Calculated properties

With TPSS, we obtain for Ba3TaSe6 in No. 12 a density of states within about 0.2 eV of the Fermi energy of 0.675 states/eV per atom.

With DFT-HSE06, we obtain for Mg3Pd4Ga2 in P-3m1 (-2.4% biaxial strain in the (0001) plane) a density of states within about 0.2 eV of the Fermi energy of 0.299 states/eV per atom and a half-trace of the in-plane stress tensor (compression negative) of -6.359 GPa.

With AM05, we obtain for Fe2NiZnN in No. 123 a density of states within about 0.2 eV of the Fermi energy of 0.727 states/eV per atom, a spin polarisation of the electronic states near the Fermi level of -20.51 % and a maximum spin magnetic moment on a single atom of 1.737 μB.

With r2SCAN+SOC, we obtain for Mn2SnGe in No. 107 ((001) in-plane biaxial strain of +3%) a density of states within about 0.2 eV of the Fermi energy of 0.810 states/eV per atom, a ⟨v_F⟩ of 1.350 10⁵ m/s, a strain energy E_s of 20.84 meV atom⁻¹ and a half-trace of the in-plane stress tensor (compression negative) of 6.992 GPa.

With DFT-PBEsol, we obtain for Cs2KVBr6 in No. 225 (remark: doubtful: the average over energy may be far from the value at the Fermi level itself, and can even change the other way) a density of states within about 0.2 eV of the Fermi energy of 0.758 states/eV per atom.

With DFT-r2SCAN, we obtain for gamma-TiAl (uniaxial [110] strain of +2.25%, laterally clamped) a density of states within about 0.2 eV of the Fermi energy of 0.825 states/eV per atom, a ⟨v_F⟩ of 3.977 10⁵ m/s, a strain energy E_s of 4.437 meV atom⁻¹ and a uniaxial stress (tension positive) of 4.276 GPa.

In experiments on unstrained Pd3Co (alloy, Fm-3m), the ordered moment is 2 μB (for Co, neutron diffuse scattering). With mBEEF, we obtain for Pd3Co in No. 194 ((0001) in-plane biaxial strain of +0.75%) a density of states within about 0.2 eV of the Fermi energy of 1.103 states/eV per atom, a spin polarisation of the electronic states near the Fermi level of -76.62 % and a maximum spin magnetic moment on a single atom of 2.274 μB.

Calculations on NiGaSe2 in No. 115 (at a pressure of 6 GPa) with LAK yield a density of states within about 0.2 eV of the Fermi energy of 0.630 states/eV per atom and a ⟨v_F⟩ of 3.018 10⁵ m/s.

Calculations on Ni2Cu in No. 164 ((0001) in-plane biaxial strain of -1.5%) with revTPSS yield a density of states within about 0.2 eV of the Fermi energy of 1.171 states/eV per atom, a ⟨v_F⟩ of 2.839 10⁵ m/s, a spin polarisation of the electronic states near the Fermi level of -66.94 %, a maximum spin magnetic moment on a single atom of 0.479 μB, a strain energy E_s of 8.381 meV atom⁻¹ and a half-trace of the in-plane stress tensor (compression negative) of -7.683 GPa.

With WC, we obtain for Sc2AsTe in No. 166 a density of states within about 0.2 eV of the Fermi energy of 0.481 states/eV per atom and a ⟨v_F⟩ of 4.520 10⁵ m/s.

Calculations on Co2ZrSi2 in I4/mmm (+1.5% biaxial strain in the (100) plane) with r2SCAN+rVV10 yield a density of states within about 0.2 eV of the Fermi energy of 0.446 states/eV per atom.

With DFT-r2SCAN, we obtain for Mn4SSe2Te in No. 25 (at a pressure of 2 GPa) a density of states within about 0.2 eV of the Fermi energy of 0.224 states/eV per atom, a spin polarisation of the electronic states near the Fermi level of -66.33 % and a maximum spin magnetic moment on a single atom of 4.436 μB.

With DFT-HSE06, we obtain for Ba4SiGe3 in No. 8 (-0.8% axial strain in the [010] direction) a density of states within about 0.2 eV of the Fermi energy of 0.215 states/eV per atom, a strain energy E_s of 0.387 meV atom⁻¹ and a uniaxial stress (tension positive) of -0.487 GPa.

Measurements on unstrained Fe3Pt (Pm-3m) find an ordered moment of 2.7 μB (for Fe). With SCAN, we obtain for Fe3Pt in No. 65 (in the unit cell of Fe3Ni) a density of states within about 0.2 eV of the Fermi energy of 0.754 states/eV per atom, a ⟨v_F⟩ of 3.813 10⁵ m/s, a spin polarisation of the electronic states near the Fermi level of -20.59 % and a maximum spin magnetic moment on a single atom of 2.700 μB.

Calculations on CrNb2CN2 in No. 139 with DFT (LDA) yield a density of states within about 0.2 eV of the Fermi energy of 0.433 states/eV per atom, a spin polarisation of the electronic states near the Fermi level of 13.05 % and a maximum spin magnetic moment on a single atom of 1.798 μB.

Calculations on AuIn in No. 123 with DFT (LDA) yield a density of states within about 0.2 eV of the Fermi energy of 0.365 states/eV per atom and a ⟨v_F⟩ of 11.30 10⁵ m/s.